compound, space group, system, theory, remark, result, lab value
VCrF6Cl2, No. 225, -, PET-OMat-S (machine-learned potential), -, lowest optical phonon frequency at Γ (imaginary shown as negative) 95.85 cm⁻¹, -
VTa2N3, No. 174, biaxially strained by -0.75% in the (0001) plane, DFT-LDA, -, E_strain 2.692 meV atom⁻¹; mean biaxial stress (tension positive) -5.456 GPa, -
Fe6PtPd5, P4/mmm, -2.4% uniaxial strain along [100], GGA-PBE, -, cell parameter along the c axis 22.91 Å; ρ 10.75 g/cm³; avg. NN distance r_NN 2.643 Å; min. Pt–1NN distance 2.643 Å; distance from Pt to its farthest first-shell neighbor 2.710 Å; mean ε_trans 0.589 %, -
AuNaCl2, No. 156, -, MACE-MPA-0 (machine-learned potential), -, elastic modulus C11 -1.97 GPa; elastic modulus C12 79.15 GPa; elastic modulus C13 17.27 GPa; elastic modulus C33 28.24 GPa; elastic modulus C44 -1.39 GPa, -
AlGaIn2Sb4, No. 6, -, GGA-PBEsol, -, lowest optical phonon frequency at Γ (imaginary shown as negative) 35.47 cm⁻¹, -
SnCl4, No. 13, -, PBE+D3(BJ), -, average volume per atom 27.2 Å^3/atom, -
TiHfCl8, No. 3, -, GGA-PBE, doubtful, average electron effective mass 4.72 m0, -
TaSi5C3Ge3, No. 8, -, r2SCAN meta-GGA, -, ρ 5.270 g/cm³; avg. NN distance r_NN 2.024 Å; lattice parameter a 19.11 Å; unit cell dimension b 3.154 Å; cell parameter along the c axis 6.016 Å; lattice parameter β (conventional cell) 90.50 °, -
Ti5SiN8, No. 82, "+2% strain along the [100] axis, no transverse cell relaxation", AM05, -, theoretical band gap 1.09 eV, -
Ta6GeSi, Pm-3, -, DFT-LDA, -, density of electronic states g(E) within roughly 0.2 eV on either side of the Fermi level 1.087 states/eV per atom, -
BiPS4, No. 63, -, GGA-PBEsol, without LO-TO splitting, highest-frequency Γ mode without LO–TO splitting 550 cm⁻¹, -
SnCuO2, No. 6, -, rev-vdW-DF2, -, mean Cu-site bond distance (CN = 4) 2.069 Å, -
alpha-quartz SiO2, -, biaxially strained by -1.5% in the (0001) plane, GGA-PBEsol, -, strain perpendicular to the (0001) plane 0.282 %, -
VCaSrO4, No. 107, -, revPBE, -, density of electronic states g(E) within roughly 0.2 eV on either side of the Fermi level 0.304 states/eV per atom; degree of spin polarisation around E_F 83.61 %; largest on-site spin moment 0.772 μ_B, -
GeSi2O6, No. 21, -, PET-OMat-S (machine-learned potential), -, average volume per atom 14.9 Å^3/atom, -
Li8S3O, Pm-3m, "+2.25% biaxial strain in the (001) plane, other dimensions held", GGA-PBEsol, -, average electron effective mass 0.46 m0, -
ilmenite-type MnSnO3, R-3, -3% biaxial strain in the (0001) plane, MACE-MPA-0 (machine-learned potential), -, E_strain 22.36 meV atom⁻¹; mean biaxial stress (tension positive) -9.559 GPa, -
W2TeO9, No. 65, shear strain of +3% between the [001] and [010] directions, GGA-PBE, -, E_strain 2.580 meV atom⁻¹; tangential stress 1.814 GPa, -
Ni2PdIrSi4, No. 6, biaxially strained by +2% in the (010) plane, GGA-PBEsol, -, distance from Ni to its farthest first-shell neighbor 2.836 Å; strain perpendicular to the (010) plane -3.070 %, -
Mg3Hg3S5Se, P3m1, -, PET-OMAD-S (machine-learned potential), without LO-TO splitting, highest-frequency Γ mode without LO–TO splitting 326 cm⁻¹, -
SnSi3Ge4, No. 38, biaxially strained by -1% in the (010) plane, GGA-PBEsol, -, E_strain 2.099 meV atom⁻¹; mean biaxial stress (tension positive) -1.458 GPa, -
Al9PtEu, No. 194, -, PBE+U, -, enthalpy of formation -0.36 eV per atom, -
Al2GaInSe6, No. 146, -, GGA-PBE, -, lattice parameter a 6.634 Å; cell parameter along the c axis 17.88 Å; ρ 5.207 g/cm³; avg. NN distance r_NN 2.581 Å; min. Se–1NN distance 2.553 Å; distance from Se to its farthest first-shell neighbor 2.845 Å, -
RuAs4, No. 14, -, r2SCAN meta-GGA, -, average volume per atom 18.9 Å^3/atom, -
MoSeTe, No. 187, -, PBE+D3(BJ), -, hole effective mass m_h* harmonically averaged over directions 0.788 m0; G_H 41.14 GPa; Hill Young's modulus E_H 97.95 GPa; elastic modulus C11 160.8 GPa; elastic modulus C12 35.16 GPa, -
zinc blende CuI, -, biaxially strained by +2% in the (111) plane, HSE06 hybrid DFT, -, theoretical band gap 1.97 eV, unstrained CuI (F-43m): band gap 2.95 eV
VNiNa2O4, No. 12, -, SevenNet-0 (machine-learned potential), -, lowest optical phonon frequency at Γ (imaginary shown as negative) 110.5 cm⁻¹, -
Si4CSn3, No. 6, -, MACE-MPA-0 (machine-learned potential), -, "G_H 26.17 GPa; Hill Young's modulus E_H 70.12 GPa; ν_VRH 0.340; theoretical Vickers hardness (H_v, empirical model) 3.952 GPa; isotropic aggregate V_P 4.912 km/s; v_t (polycrystal) 2.421 km/s", -
NiPdPt2Si4, No. 6, biaxially strained by -1.5% in the (001) plane, MACE-MPA-0 (machine-learned potential), -, E_strain 4.742 meV atom⁻¹; mean biaxial stress (tension positive) -3.622 GPa, -
Ti2WHfSi4, No. 6, biaxially strained by +2% in the (010) plane, r2SCAN meta-GGA, -, theoretical band gap 0.00 eV, -
InBSi, P63/mmc, -, PET-OMAD-S (machine-learned potential), -, elastic modulus C44 2.23 GPa; ν_VRH 0.386, -
ZrNb2C, No. 194, -, GGA-PBE, -, enthalpy of formation -0.34 eV per atom, -